Simulation summary

With DFT-PBE, we obtain for SiGeO4 (Pnc2) a density of 5.242 g/cm³, a mean distance to the nearest neighbour of 1.798 Å, a lattice constant a of 4.688 Å, a lattice constant b of 4.246 Å, a lattice constant c of 5.242 Å and a mean distance from the Si site to its 6 nearest neighbours of 1.821 Å. With DFT-PBEsol, we obtain for ZrGeSi2O8 (Cmm2) a density of 5.104 g/cm³, a mean distance to the nearest neighbour of 1.822 Å, a lattice constant a of 6.122 Å, a lattice constant b of 6.350 Å, a lattice constant c of 5.825 Å and a mean distance from the Zr site to its 6 nearest neighbours of 2.046 Å. Calculations on MoPtSe3Te (P3m1) with PBE+D3(BJ) yield a density of 8.576 g/cm³, a mean distance to the nearest neighbour of 2.576 Å, a lattice constant a of 3.457 Å, a lattice constant c of 12.26 Å and a mean distance from the Pt site to its 6 nearest neighbours of 2.543 Å. Calculations on PtZn3Se3Te (P4/mmm) with DFT-r2SCAN yield a density of 8.004 g/cm³, a mean distance to the nearest neighbour of 2.696 Å, a lattice constant a of 5.392 Å, a lattice constant c of 5.393 Å and a mean distance from the Zn site to its 6 nearest neighbours of 2.696 Å. With DFT-PBE, we obtain for AlGa2As3 (P3m1) a density of 4.570 g/cm³, a mean distance to the nearest neighbour of 2.484 Å, a lattice constant a of 4.051 Å, a lattice constant c of 20.01 Å and a mean distance from the As site to its 4 nearest neighbours of 2.487 Å. Calculations on GaInN2 (P3m1) with DFT-PBEsol yield a density of 6.589 g/cm³, a mean distance to the nearest neighbour of 1.994 Å, a lattice constant a of 3.354 Å, a lattice constant c of 5.500 Å and a mean distance from the Ga site to its first shell of neighbours of 1.924 Å. Calculations on Sn5GeC4 (Imm2) with DFT (LDA) yield a density of 6.844 g/cm³, a mean distance to the nearest neighbour of 2.166 Å, a lattice constant a of 3.608 Å, a lattice constant b of 18.22 Å, a lattice constant c of 5.271 Å and a mean distance from the C site to its 4 nearest neighbours of 2.175 Å. Calculations on Pb3Sn5O8 (P4mm) with rVV10 yield a density of 7.131 g/cm³, a mean distance to the nearest neighbour of 2.289 Å, a lattice constant a of 3.950 Å, a lattice constant c of 20.04 Å and a mean distance from the Pb site to its 2 nearest neighbours of 2.344 Å. With DFT-PBEsol, we obtain for ZrTiN2 (P-6m2) a density of 6.410 g/cm³, a mean distance to the nearest neighbour of 2.195 Å, a lattice constant a of 2.995 Å, a lattice constant c of 5.571 Å and a mean distance from the Ti site to its 6 nearest neighbours of 2.169 Å. With DFT-PBE, we obtain for NaCl-type SnSe a density of 5.932 g/cm³, a mean distance to the nearest neighbour of 3.024 Å, a lattice constant a of 6.049 Å and a mean distance from the Se site to its 6 nearest neighbours of 3.024 Å. As measured, it has a = 6.02 Å (halite, 298 K). As measured, SnSe (orthorhombic, Pnma) has a density of 6.179 g/cm³ (300 K). With DFT-PBE, we obtain for BAl7N8 (P3m1) a density of 3.204 g/cm³, a mean distance to the nearest neighbour of 1.835 Å, a lattice constant a of 3.073 Å, a lattice constant c of 19.75 Å and a mean distance from the B site to its 4 nearest neighbours of 1.765 Å. Calculations on Al5Tl2 (C2/m) with DFT (LDA) yield a density of 6.388 g/cm³, a mean distance to the nearest neighbour of 2.783 Å, a lattice constant a of 8.869 Å, a lattice constant b of 3.029 Å, a lattice constant c of 10.57 Å and a β of the conventional cell of 95.16 °. Calculations on TaHfCN (P3m1) with DFT-PBEsol yield a density of 14.31 g/cm³, a mean distance to the nearest neighbour of 2.217 Å, a lattice constant a of 3.096 Å, a lattice constant c of 5.388 Å and a mean distance from the Ta site to its 6 nearest neighbours of 2.215 Å. Calculations on TaSi4C5 (P3m1) with DFT-PBEsol yield a density of 5.290 g/cm³, a mean distance to the nearest neighbour of 1.912 Å, a lattice constant a of 3.125 Å, a lattice constant c of 13.11 Å and a mean distance from the Ta site to its 4 nearest neighbours of 2.063 Å. Calculations on Li3SbNi2O6 (C2/m) (C2/m order with 56% unlike pairs) with DFT-PBE yield a density of 5.085 g/cm³, a mean distance to the nearest neighbour of 2.018 Å, a lattice constant a of 9.921 Å, a lattice constant b of 9.098 Å, a lattice constant c of 5.236 Å and a β of the conventional cell of 100.3 °. As measured, Li3SbNi2O6 (C2/m) has a = 5.183, b = 8.968, c = 5.158 Å (powder, X-ray diffraction, on the paper's own axes). Calculations on Zr2O3Te (Pmm2) with DFT-PBE yield a density of 4.861 g/cm³, a mean distance to the nearest neighbour of 2.167 Å, a lattice constant a of 4.021 Å, a lattice constant b of 7.320 Å, a lattice constant c of 8.312 Å and a mean distance from the Te site to its 4 nearest neighbours of 2.929 Å. With DFT-r2SCAN, we obtain for TiHfN2 (C2/m) a density of 9.920 g/cm³, a mean distance to the nearest neighbour of 2.152 Å, a lattice constant a of 10.29 Å, a lattice constant b of 3.106 Å, a lattice constant c of 5.413 Å and a β of the conventional cell of 99.99 °. With DFT-PBEsol, we obtain for SbNbO4 (P-4m2) a density of 6.786 g/cm³, a mean distance to the nearest neighbour of 2.111 Å, a lattice constant a of 3.558 Å, a lattice constant c of 5.387 Å and a mean distance from the Sb site to its 4 nearest neighbours of 2.191 Å. When SbNbO4 (stibiocolumbite, Pna21) is measured, the density is 5.68 g/cm³ (calculated from unit cell, X-ray). Calculations on PbIn (Pm-3m) with DFT-PBE yield a density of 8.944 g/cm³, a mean distance to the nearest neighbour of 3.386 Å, a lattice constant a of 3.910 Å and a mean distance from the In site to its 8 nearest neighbours of 3.386 Å. Calculations on GaSc4N5 (C2/m) with DFT-PBEsol yield a density of 4.898 g/cm³, a mean distance to the nearest neighbour of 2.195 Å, a lattice constant a of 10.34 Å, a lattice constant b of 3.131 Å, a lattice constant c of 7.644 Å and a β of the conventional cell of 118.8 °. With DFT-PBEsol, we obtain for Zr3NbO8 (R-3m) a density of 6.429 g/cm³, a mean distance to the nearest neighbour of 2.167 Å, a lattice constant a of 3.563 Å, a lattice constant c of 34.86 Å and a mean distance from the Nb site to its 8 nearest neighbours of 2.151 Å. Calculations on Cd2NiZnF8 (Immm) with DFT-PBEsol yield a density of 5.230 g/cm³, a mean distance to the nearest neighbour of 2.038 Å, a lattice constant a of 6.559 Å, a lattice constant b of 6.948 Å, a lattice constant c of 6.980 Å and a mean distance from the Ni site to its 6 nearest neighbours of 2.017 Å. Calculations on Hf2Ca2GeCl5 (Immm) with DFT-PBEsol yield a density of 5.091 g/cm³, a mean distance to the nearest neighbour of 2.633 Å, a lattice constant a of 3.895 Å, a lattice constant b of 7.320 Å, a lattice constant c of 15.72 Å and a mean distance from the Ge site to its 6 nearest neighbours of 2.620 Å. Calculations on Ga5Sb4As (R3m) with DFT-PBEsol yield a density of 5.515 g/cm³, a mean distance to the nearest neighbour of 2.586 Å, a lattice constant a of 4.266 Å, a lattice constant c of 52.19 Å and a mean distance from the Sb site to its 4 nearest neighbours of 2.631 Å. Calculations on AlGaSb2 (R3m) with DFT-PBE yield a density of 4.688 g/cm³ and a mean distance to the nearest neighbour of 2.694 Å. With DFT-PBEsol, we obtain for TaTi4N5 (P-6m2) a density of 7.498 g/cm³, a mean distance to the nearest neighbour of 2.142 Å, a lattice constant a of 2.888 Å, a lattice constant c of 13.56 Å and a mean distance from the Ti site to its 6 nearest neighbours of 2.142 Å. With DFT-PBEsol, we obtain for ZnHg2Se3 (P3m1) a density of 7.280 g/cm³, a mean distance to the nearest neighbour of 2.554 Å, a lattice constant a of 4.209 Å, a lattice constant c of 20.92 Å and a mean distance from the Hg site to its 4 nearest neighbours of 2.637 Å. Calculations on Ti4YLa3O12 (Im-3m) with DFT-PBEsol yield a density of 6.268 g/cm³, a mean distance to the nearest neighbour of 2.105 Å, a lattice constant a of 7.781 Å and a mean distance from the Ti site to its 6 nearest neighbours of 1.945 Å. With DFT-r2SCAN, we obtain for NbRuSr2O6 (P4/mmm) a density of 6.064 g/cm³, a mean distance to the nearest neighbour of 2.124 Å, a lattice constant a of 4.006 Å, a lattice constant c of 7.937 Å and a mean distance from the Ru site to its 6 nearest neighbours of 2.010 Å. With DFT-r2SCAN, we obtain for L12 Al3Hf a density of 6.442 g/cm³, a mean distance to the nearest neighbour of 2.870 Å, a lattice constant a of 4.059 Å and a mean distance from the Al site to its 12 nearest neighbours of 2.870 Å. As measured, Al3Hf (I4/mmm) has a density of 6.31 g/cm³ (X-ray). Calculations on MoTa2N3 (P-6) with DFT-PBE yield a density of 12.16 g/cm³, a mean distance to the nearest neighbour of 2.077 Å, a lattice constant a of 5.201 Å, a lattice constant c of 2.913 Å and a mean distance from the Mo site to its 6 nearest neighbours of 2.173 Å. With DFT-r2SCAN, we obtain for Th3Pb2 (P4/mbm) a density of 11.61 g/cm³, a mean distance to the nearest neighbour of 3.243 Å, a lattice constant a of 8.568 Å, a lattice constant c of 4.327 Å and a mean distance from the Pb site to its first shell of neighbours of 3.206 Å.